1. NaCsGeF6 (F-43m), on the lattice of NaTlGeF6: GW (G0W0 from PBEsol) computed minimum direct band gap 10.57 eV
2. FeO4 (C2/c), on the lattice of RuO4: HSE06 computed minimum direct band gap 1.881 eV
3. SrCaSn2O6 (Fm-3m), at 7.5 GPa: revTPSS computed minimum direct band gap 2.191 eV
4. monoclinic CaC2-II: HSE06@PBE computed minimum direct band gap 4.056 eV
5. GeSi2O6 (C222), +1.5% uniaxial strain along [010], other dimensions held: HSEsol computed minimum direct band gap 6.082 eV
6. Sb2O3 (P-3m1): GW (G0W0 from PBE) computed minimum direct band gap 1.013 eV; vs expt.: Sb2O3 (Pccn): band gap 3.32 eV (powder, UV-Vis diffuse reflectance)
7. In4GaBP6 (Cm): rSCAN computed minimum direct band gap 0.710 eV
8. CuGaPCl (I2_12_12_1), -0.5% biaxial strain in the (001) plane: GLLB-SC computed minimum direct band gap 2.164 eV
9. ordered Ga0.5Al0.5Sb (P3m1): GW (G0W0 from PBE) computed minimum direct band gap 0.739 eV
10. W2MoS5Se, 2D sheet, +0.5% uniaxial strain along a shortest lattice vector: GFN1-xTB (tight binding) computed minimum direct band gap 1.681 eV
11. LaYAl2O6 (R32): r2SCAN computed minimum direct band gap 5.107 eV
12. 2H-AlP, +1% uniaxial strain along [1-100]: HSE06@PBE computed minimum direct band gap 3.043 eV; vs expt.: unstrained AlP (F-43m): smallest direct gap 3.62 eV
13. Ge3Si5 (R3m): HSE06 computed minimum direct band gap 1.598 eV
14. PbZrO3 (Amm2): r²SCAN+rVV10 computed minimum direct band gap 3.284 eV
15. Nb2O5 (Pmmn), +0.75% biaxial strain in the (010) plane: PBE computed minimum direct band gap 2.900 eV; vs expt.: unstrained Nb2O5 (orthorhombic, Pbam): band gap 3.5 eV
16. γ-Si3N4: HSE06@PBE computed minimum direct band gap 4.690 eV; vs expt.: band gap 4.8 eV (cubic spinel, powder, soft X-ray absorption and emission spectroscopy)
17. HgZnSeTe (R3m): PBE0 computed minimum direct band gap 1.114 eV
18. KF, 2D sheet: HSE06 computed minimum direct band gap 6.624 eV
19. ScAl3B2N6 (P3m1), at 4 GPa: PBE computed minimum direct band gap 3.110 eV
20. ordered W0.5Mo0.5O3 (Pm), +2.4% uniaxial strain along [010], other dimensions held: GLLB-SC computed minimum direct band gap 3.595 eV
21. Na3AuO3 (P42/mnm): PBE0 computed minimum direct band gap 4.537 eV
22. ordered SiS0.5Se1.5 (C2): PBE computed minimum direct band gap 2.394 eV
23. InGa3Te4 (P3m1), -2% uniaxial strain along [1-100]: PBE0@PBE computed minimum direct band gap 1.641 eV
24. wurtzite GaN: PBE computed minimum direct band gap 1.956 eV; vs expt.: band gap 3.4 eV (wurtzite, optical)